1. Ga₃B₄P₇ [I-4m2, #119], ε_biax = -3% in the (100) plane: HISS computed energy gap 0.78 eV
2. Hf₂WAu [P4/mmm, #123]: HSE12s density of electronic states g(E) within roughly 0.2 eV on either side of the Fermi level 0.675 states/eV per atom, mean Fermi velocity ⟨v_F⟩ 4.568 10⁵ m/s, polycrystalline shear modulus in the Voigt-Reuss-Hill approximation 53.65 GPa, E_Hill 144.6 GPa, elastic tensor component C11 239.9 GPa, elastic tensor component C12 142.6 GPa
3. Pt₂Rh₃Al₅ [P4/mmm, #123]: vdW-DF3-opt2 density of electronic states g(E) within roughly 0.2 eV on either side of the Fermi level 0.418 states/eV per atom
4. Mg₄SO₃ [Amm2, #38]: HSE06 hybrid DFT CBM effective mass 0.34 mₑ
5. In2Al2PAs3 [P-4m2], +1% biaxial strain in the (110) plane: PBEsol+D4 ΔE vs. the undeformed cell 1.402 meV/atom, average in-plane stress (tensile positive) 0.914 GPa
6. La₂Ge₂Te [R-3m, #166]: DFT-LDA density of electronic states g(E) within roughly 0.2 eV on either side of the Fermi level 0.392 states/eV per atom
7. SnGeSe4 [C2/m], -1.5% biaxial strain in the (100) plane: optB88-vdW (remark: doubtful: the gap is so narrow that the bands may be crossed or inverted) computed energy gap 0.02 eV
8. Li₃PO₄ (trilithium phosphate) [I-42m, #121]: HSE06+BSE binding energy of the first direct exciton 1.560 eV, spectral position of the lowest-energy bright exciton 7.824 eV, BSE refractive index at 589 nm 1.644; vs experimental value: Li3PO4 (Pmn21): refractive index = 1.567 (at 589 nm, greatest principal value, optical mineralogy)
9. Ag₄Cd₂Si₂SeS₇ [Pm, #6]: WC (remark: doubtful: it includes the strain energy of another functional's geometry) alloy formation enthalpy from the Pmn21 parent compounds Ag₂CdSiS₄ and Ag₂CdSiSe₄ 3.263 meV/atom
10. InAl₂NAs₂ [P3m1, #156]: DFT-LDA average volume per atom 19.7 Å3/atom
11. RbAuH3 [I4/mmm]: DFT (PBEsol) elastic-constant Debye temperature T_D 180.9 K
12. NiSnSb [F-43m, #216]: PET-OMat-S (machine-learned potential) polycrystalline shear modulus in the Voigt-Reuss-Hill approximation 16.31 GPa, E_Hill 45.77 GPa, elastic tensor component C11 130.1 GPa, elastic tensor component C12 52.72 GPa, elastic tensor component C44 8.34 GPa, Poisson's ratio (Hill) 0.403